Simulation summary

## PdPt5 (space group C2/m), (010) surface
DFT (r2SCAN) results
E$_{vac}$ − E$_{F}$: 5.3 eV

## Hg$_{5}$In$_{2}$S$_{8}$ (space group I$\bar{4}$m2, no. 119)
r2SCAN+rVV10 results
E$_{f}$: -0.4 eV atom⁻¹

## W3NiGa2C (space group Fd-3m)
DFT (r2SCAN) results
calculated energy gap: 0.0 eV

## CaScHf$_{3}$N$_{5}$ (space group C2/m, no. 12)
DFT-PBEsol results
volumetric mass density: 9.71 g/cm³
E$_{hull}$ (compound itself excluded from the hull): 25 meV/atom
total density of states (TDOS) at E$_{F}$: 0.19 per eV per atom

## Sc$_{2}$ZrGe$_{3}$ (space group Pnma, no. 62)
DFT (r2SCAN) results
volume: 19 A^3/atom

## In$_{3}$Te$_{2}$Se (space group C2/m, no. 12)
the study of doping limits (r2SCAN+rVV10, against HSE06's band edges) results
p-type Fermi-level pinning energy above the valence-band maximum: -0.22 eV

## LaRuInH$_{2}$ (space group P6$_{3}$/mmc, no. 194)
DFT (r2SCAN) results
volume: 16 A^3/atom

## Bi$_{2}$Ge$_{2}$O$_{7}$ (space group Fd$\bar{3}$m, no. 227), (100) surface plane
DFT (r2SCAN) results
surface energy σ: 0.8 J/m²

## Cs$_{2}$SiI$_{6}$ (space group Fm$\bar{3}$m, no. 225)
DFT (r2SCAN) results
volumetric mass density: 4.50 g/cm³
E$_{hull}$ (compound itself excluded from the hull): 73 meV/atom
cohesive energy: 2.47 eV atom⁻¹

## NaTiSi$_{2}$O$_{6}$ (space group C2/c, no. 15)
DFT (r2SCAN) results
bulk modulus K: 113 GPa
experiment: bulk modulus 115.9 GPa (single crystal, high-pressure single-crystal X-ray diffraction)

## Ge$_{3}$B$_{7}$As$_{3}$N$_{7}$ (space group P3, no. 143)
DFT (r2SCAN) results
calculated energy gap: 1.4 eV

## La2Al2B9 (space group I4/mmm)
DFT (r2SCAN) results
volume: 12 A^3/atom

## Si$_{2}$ON$_{2}$ (space group Ima2, no. 46)
DFT (r2SCAN) results
E$_{f}$: -1.8 eV atom⁻¹
experiment: Si2ON2 (sinoite, Cmc21): formation enthalpy -925 kJ/mol (298.15 K)

## Ba$_{9}$Bi$_{2}$Te$_{6}$ (space group P2$_{1}$/c, no. 14)
r2SCAN+rVV10 results
elastic shear modulus: 14 GPa
E: 37 GPa

## MgB$_{2}$S$_{4}$ (space group P4$_{2}$/m, no. 84)
hybrid DFT (HSE06) results
calculated minimum direct energy gap: 3.76 eV

## Zr$_{4}$Au$_{2}$C$_{3}$ (space group P4/mmm, no. 123)
DFT (r2SCAN) results
elastic shear modulus: 97 GPa
E: 245 GPa